Calculated properties

Na₃S₄Sb (I4̄3m); r2SCAN; volume 23 Å³/atom [experimental value: Na3S4Sb (P-421c): volume = 23.39 Å³/atom (diffraction)]
Lu₂PbPd₂ (P4/mbm), (100) surface plane, 11.5-Å-thick slab; r2SCAN; surface energy 1.2 J/m2
Ni (I4/mmm), substitutional zinc atom, 6.25% Zn-doped, under +1.5% (001) epitaxial strain; PBE; density of states within about 0.4 eV of the Fermi level 1.482 states/eV per atom; spin polarisation near the Fermi level -63.16 %; net spin moment of the cell 8.537 μB; largest spin moment on one atom 0.607 μB
AlGa₂P₂Sb (Imm2), substitutional lead on the gallium site (next to 2 P and 2 Sb), -2.25% (001) epitaxial strain ({001} in tetragonal indexing), dopant fraction 1/10; PBEsol; substitution energy 1.9 eV
cubic O₃SrZr (Pm3̄m); r2SCAN; computed band gap 3.9 eV
BGaSb₂ (R3m), (112̄0) surface plane, 8.1-Å-thick slab; PBE; electron affinity 4.3 eV
Cd₄O₃S (P4̄3m); PBE+D3(BJ); volume 19 Å³/atom
Fe₆Ge₄Li (R3̄m); LDA; density of states within about 0.4 eV of the Fermi level 0.817 states/eV per atom; spin polarisation near the Fermi level -54.39 %; largest spin moment on one atom 1.531 μB